- Mo4SSe7 (space group Cm): PET-OMat-S+D3(BJ) (machine-learned potential) volume 19 Å³/atom
- 3C-SiC (space group F-43m), +0.75% biaxial strain in the (110) plane: PBE+D3(BJ) volume 10 Å³/atom; vs measured: unstrained SiC (F-43m): volume 10.35 Å³/atom (diffraction)
- CdI2-type CoBr2: r2SCAN+rVV10 volume 24 Å³/atom
- Ag4RbCsI6 (space group Amm2), uniaxial [010] strain of -1.2%: PBEsol volume 38 Å³/atom
- InScY6N8 (space group C2/m), uniaxial [100] strain of +1.5%: r2SCAN volume 14 Å³/atom
- HfSi4Ge5 (space group Cm): PBEsol volume 22 Å³/atom
- Rh3La4 (space group I-43d), (110) plane strained biaxially by +1.5%: PBE volume 27 Å³/atom; vs measured: unstrained Rh3La4 (I-43d): volume 25.70 Å³/atom (diffraction)
- Zn3HgSe2Te2 (space group P3m1): PBEsol+U volume 26 Å³/atom
- SiGe (space group P3m1), -1% biaxial strain in the (10-10) plane: r2SCAN volume 21 Å³/atom
- AuIn2Sb3 (space group P-3m1): PBEsol volume 26 Å³/atom
- silver subfluoride (Ag2F) (space group P-3m1): PBE volume 15 Å³/atom; vs measured: volume 14.56 Å³/atom (diffraction)
- CdHgSTe (space group P4/mmm): PBEsol volume 24 Å³/atom
- La2FeAlO6 (space group P4/mmm): r2SCAN (remark: doubtful) volume 11 Å³/atom
- Al7CoW4 (space group Imm2): MACE-MPA-0 (machine-learned potential) volume 15 Å³/atom
- RhCoAl2 (space group P4/mmm), +0.75% uniaxial strain along [100]: MACE-MPA-0 (machine-learned potential) volume 13 Å³/atom
- GeSiO4 (space group Cmmm), +1.2% uniaxial strain along [001]: PBEsol volume 9 Å³/atom